Computed values

1. tetragonal Nb₃Si: PBEsol electron phonon coupling lambda 0.40, three lowest branches share of lambda 9 %, superconducting temperature 0.31 K, superconducting temperature anisotropic 0.29 K, superconducting temperature by McMillan's formula 0.35 K, superconducting temperature by Allen and Dynes formula 0.35 K [measured: superconducting temperature = 0.29 K (Ti3P type)]
2. PrRhIn [P6̄2m]: r2SCAN electron phonon coupling lambda 0.65, three lowest branches share of lambda 28 %, superconducting temperature without 4f moments 2.1 K, superconducting temperature anisotropic without 4f moments 2.2 K, superconducting temperature by McMillan's formula without 4f moments 2.3 K, superconducting temperature by Allen and Dynes formula without 4f moments 2.4 K
3. TiW₇ [Im3̄m]: PBEsol + spin-orbit coupling electron phonon coupling lambda 0.17, three lowest branches share of lambda 14 %, superconducting temperature 0.00 K, superconducting temperature anisotropic 0.00 K, Sommerfeld coefficient with phonon enhancement 7.9 mJ/(K² mol of formula units), states of both spins at Fermi level 0.36 per eV per atom
4. PtSbS [P2₁3]: PBEsol + spin-orbit coupling electron phonon coupling lambda 0.60, three lowest branches share of lambda 15 %, superconducting temperature 2.3 K, superconducting temperature anisotropic 2.6 K, superconducting temperature by McMillan's formula 2.7 K, superconducting temperature by Allen and Dynes formula 2.7 K [measured: superconducting temperature = 0.15 K (from the onset of zero resistance, on a polycrystal)]
5. LuPtIn [P6̄2m]: r2SCAN electron phonon coupling lambda 0.51, three lowest branches share of lambda 25 %, superconducting temperature 0.82 K, superconducting temperature anisotropic 0.90 K, superconducting temperature by McMillan's formula 0.94 K, superconducting temperature by Allen and Dynes formula 0.96 K
6. Ba₂CuAu [Pmc2₁]: PBEsol + spin-orbit coupling electron phonon coupling lambda 0.31, three lowest branches share of lambda 20 %, superconducting temperature 0.00 K, superconducting temperature anisotropic 0.00 K, Sommerfeld coefficient with phonon enhancement 7.6 mJ/(K² mol of formula units), states of both spins at Fermi level 0.62 per eV per atom
7. Ni₃Sn₄ [C2/m]: r2SCAN electron phonon coupling lambda 0.26, three lowest branches share of lambda 21 %, superconducting temperature 0.00 K, superconducting temperature anisotropic 0.00 K, Sommerfeld coefficient with phonon enhancement 7.9 mJ/(K² mol of formula units), states of both spins at Fermi level 0.38 per eV per atom
8. tungsten mononitride (WN) [Cm]: PBEsol + spin-orbit coupling electron phonon coupling lambda 0.14, three lowest branches share of lambda 42 %, superconducting temperature 0.00 K, superconducting temperature anisotropic 0.00 K, Sommerfeld coefficient with phonon enhancement 0.61 mJ/(K² mol of formula units), states of both spins at Fermi level 0.11 per eV per atom
9. HfZr₃C₄ [Pm3̄m]: PBEsol + spin-orbit coupling electron phonon coupling lambda 0.16, three lowest branches share of lambda 10 %, superconducting temperature 0.00 K, superconducting temperature anisotropic 0.00 K, Sommerfeld coefficient with phonon enhancement 2.8 mJ/(K² mol of formula units), states of both spins at Fermi level 0.13 per eV per atom
10. Zr3Hg [Pm-3n]: PBEsol + spin-orbit coupling electron phonon coupling lambda 0.29, three lowest branches share of lambda 12 %, superconducting temperature 0.00 K, superconducting temperature anisotropic 0.00 K, Sommerfeld coefficient with phonon enhancement 8.2 mJ/(K² mol of formula units), states of both spins at Fermi level 0.67 per eV per atom
11. Pt₅AgP [P4/mmm]: PBEsol + spin-orbit coupling electron phonon coupling lambda 0.48, three lowest branches share of lambda 29 %, superconducting temperature 0.68 K, superconducting temperature anisotropic 0.77 K, superconducting temperature by McMillan's formula 0.78 K, superconducting temperature by Allen and Dynes formula 0.79 K
12. 1T-silicon ditelluride [P3̄m1]: PBEsol + spin-orbit coupling electron phonon coupling lambda 0.78, three lowest branches share of lambda 62 %, superconducting temperature 3.1 K, superconducting temperature anisotropic 3.2 K, superconducting temperature by McMillan's formula 3.5 K, superconducting temperature by Allen and Dynes formula 3.7 K
13. Pd₃Te₂ [R32]: PBEsol + spin-orbit coupling electron phonon coupling lambda 0.18, three lowest branches share of lambda 32 %, superconducting temperature 0.00 K, superconducting temperature anisotropic 0.00 K, Sommerfeld coefficient with phonon enhancement 4.5 mJ/(K² mol of formula units), states of both spins at Fermi level 0.32 per eV per atom
14. HfTe3 [P21/m]: PBEsol + spin-orbit coupling electron phonon coupling lambda 0.38, three lowest branches share of lambda 22 %, superconducting temperature 0.11 K, superconducting temperature anisotropic 0.14 K, superconducting temperature by McMillan's formula 0.14 K, superconducting temperature by Allen and Dynes formula 0.14 K
15. MoPt2-type WPt₂: r2SCAN electron phonon coupling lambda 0.52, three lowest branches share of lambda 48 %, superconducting temperature 1.3 K, superconducting temperature anisotropic 2.5 K, superconducting temperature by McMillan's formula 1.5 K, superconducting temperature by Allen and Dynes formula 1.5 K
16. YRh₃B₂ [P6/mmm]: r2SCAN electron phonon coupling lambda 0.72, three lowest branches share of lambda 55 %, superconducting temperature 4.0 K, superconducting temperature anisotropic 5.0 K, superconducting temperature by McMillan's formula 4.6 K, superconducting temperature by Allen and Dynes formula 4.8 K
17. TiRhSi [Pnma]: r2SCAN electron phonon coupling lambda 0.72, three lowest branches share of lambda 19 %, superconducting temperature 6.2 K, superconducting temperature anisotropic 6.7 K, superconducting temperature by McMillan's formula 6.6 K, superconducting temperature by Allen and Dynes formula 6.8 K
18. τ-Ti₃Ni₂₀B₆: r2SCAN electron phonon coupling lambda 0.30, three lowest branches share of lambda 6 %, superconducting temperature 0.00 K, superconducting temperature anisotropic 0.00 K, Sommerfeld coefficient with phonon enhancement 71 mJ/(K² mol of formula units), states of both spins at Fermi level 0.80 per eV per atom
19. WSi [P4/nmm]: PBEsol + spin-orbit coupling electron phonon coupling lambda 0.15, three lowest branches share of lambda 33 %, superconducting temperature 0.00 K, superconducting temperature anisotropic 0.00 K, Sommerfeld coefficient with phonon enhancement 0.95 mJ/(K² mol of formula units), states of both spins at Fermi level 0.17 per eV per atom
20. Y₂Cu₂In [P4/mbm]: r2SCAN electron phonon coupling lambda 0.55, three lowest branches share of lambda 22 %, superconducting temperature 1.4 K, superconducting temperature anisotropic 1.6 K, superconducting temperature by McMillan's formula 1.6 K, superconducting temperature by Allen and Dynes formula 1.7 K
21. CrB-type vanadium monoboride [Cmcm]: r2SCAN electron phonon coupling lambda 0.20, three lowest branches share of lambda 39 %, superconducting temperature 0.00 K, superconducting temperature anisotropic 0.00 K, Sommerfeld coefficient with phonon enhancement 1.6 mJ/(K² mol of formula units), states of both spins at Fermi level 0.29 per eV per atom
22. In₃S₄ [Fd3̄m]: r2SCAN electron phonon coupling lambda 1.47, three lowest branches share of lambda 27 %, superconducting temperature 12 K, superconducting temperature anisotropic 13 K, superconducting temperature by McMillan's formula 12 K, superconducting temperature by Allen and Dynes formula 13 K
23. La₃Ga [Pm3̄m]: r2SCAN electron phonon coupling lambda 3.80, three lowest branches share of lambda 51 %, superconducting temperature 16 K, superconducting temperature anisotropic 16 K, superconducting temperature by McMillan's formula 11 K, superconducting temperature by Allen and Dynes formula 16 K [measured: superconducting temperature = 5.84 K (Cu3Au type)]
24. hexagonal close-packed rhenium: PBEsol + spin-orbit coupling electron phonon coupling lambda 0.52, three lowest branches share of lambda 57 %, superconducting temperature 1.6 K, superconducting temperature anisotropic 1.7 K, superconducting temperature by McMillan's formula 1.8 K, superconducting temperature by Allen and Dynes formula 1.8 K [measured: electron–phonon coupling constant = 0.46 (by McMillan's formula), superconducting temperature = 1.7 K (hexagonal)]